hafnon (hafnium silicate), Sn substituting for Hf, 1-in-6 replacement; r2SCAN; a-axis lattice constant 6.545 Å; unit-cell parameter c 5.981 Å; average distance from the dopant site to its 8 nearest neighbors 2.192 Å; change in average atomic volume -0.050 %
nickel polonide (space group No. 194); r2SCAN; a-axis lattice constant 4.165 Å; unit-cell parameter c 5.375 Å [experimental value: a = 3.95, c = 5.68 Å (NiAs type, 298 K)]
La₂Pd₃InSn₄ (space group No. 115); r2SCAN; a-axis lattice constant 4.534 Å; unit-cell parameter c 11.50 Å
MoSTe (space group Pmmn); HSE06+D3; a-axis lattice constant 3.309 Å; lattice constant b 13.67 Å; unit-cell parameter c 5.694 Å; density ρ 6.592 g/cc; mean NN distance 2.483 Å; mean interlayer distance 6.836 Å
Ag₅CuAl₄ (space group No. 6), Zn substituting for Ag (site 4 of 5), 1-in-20 replacement; r2SCAN; a-axis lattice constant 2.868 Å; lattice constant b 4.505 Å; unit-cell parameter c 12.29 Å; average distance from the dopant site to its 12 nearest neighbors 2.816 Å; change in average atomic volume -0.443 %
Rb₃FeO₃ (space group No. 12), N substituting for O (5-fold site), 1-in-12 replacement; HSE06; a-axis lattice constant 7.393 Å; lattice constant b 11.62 Å; unit-cell parameter c 6.858 Å; average distance from the dopant site to its 2 nearest neighbors 1.892 Å; change in average atomic volume 0.110 %
cadmium tin arsenide (space group No. 115), Si substituting for As, 1-in-16 replacement; r2SCAN; a-axis lattice constant 4.246 Å; unit-cell parameter c 6.276 Å; average distance from the dopant site to its 4 nearest neighbors 2.571 Å; change in average atomic volume -0.321 %
Ni₅Cu₃In₄ (space group No. 10), Al substituting for In (next to 3 Cu and 7 Ni), 1-in-8 replacement; r2SCAN; a-axis lattice constant 5.218 Å; lattice constant b 4.166 Å; unit-cell parameter c 7.528 Å; average distance from the dopant site to its 10 nearest neighbors 2.541 Å; change in average atomic volume -1.949 %
Pb2SeS (space group P4/mmm), Br substituting for S, under +0.75% of biaxial strain in the (001) plane, 12.5% Br; PBEsol; a-axis lattice constant 4.281 Å; unit-cell parameter c 6.032 Å; average distance from the dopant site to its 6 nearest neighbors 3.195 Å; change in average atomic volume 0.613 %
Ga₄NPAs₂ (space group No. 25), C substituting for N, 1-in-4 replacement; r2SCAN; a-axis lattice constant 3.720 Å; lattice constant b 7.577 Å; unit-cell parameter c 5.356 Å; average distance from the dopant site to its 4 nearest neighbors 2.033 Å; change in average atomic volume 0.135 %
HfTiNb6 (space group Cmmm), W substituting for Nb (next to 2 Hf, 10 Nb and 2 Ti), 1 in 24; r2SCAN; a-axis lattice constant 6.613 Å; lattice constant b 9.447 Å; unit-cell parameter c 4.671 Å; average distance from the dopant site to its 14 nearest neighbors 3.041 Å; change in average atomic volume -0.367 %
SrAuSn₂ (space group No. 63); r2SCAN; a-axis lattice constant 4.705 Å; lattice constant b 20.26 Å; unit-cell parameter c 4.647 Å; density ρ 7.826 g/cc; mean NN distance 2.930 Å; minimum nearest-neighbour distance 2.675 Å
Ba8Pd3Cu (space group R-3m), In substituting for Pd, 1 in 6; r2SCAN; a-axis lattice constant 9.413 Å; unit-cell parameter c 22.79 Å; average distance from the dopant site to its 6 nearest neighbors 3.388 Å; change in average atomic volume 3.706 %
ScV₂Ga₄ (space group No. 139); r2SCAN; a-axis lattice constant 6.448 Å; unit-cell parameter c 5.150 Å [experimental value: a = 6.432, c = 5.216 Å (experimental value quoted from Grin et al.)]
In4GaAlN6 (space group P3); r2SCAN; a-axis lattice constant 5.896 Å; unit-cell parameter c 5.534 Å
Ni2Cu5Al (space group Pbam); r2SCAN; a-axis lattice constant 5.070 Å; lattice constant b 10.12 Å; unit-cell parameter c 3.543 Å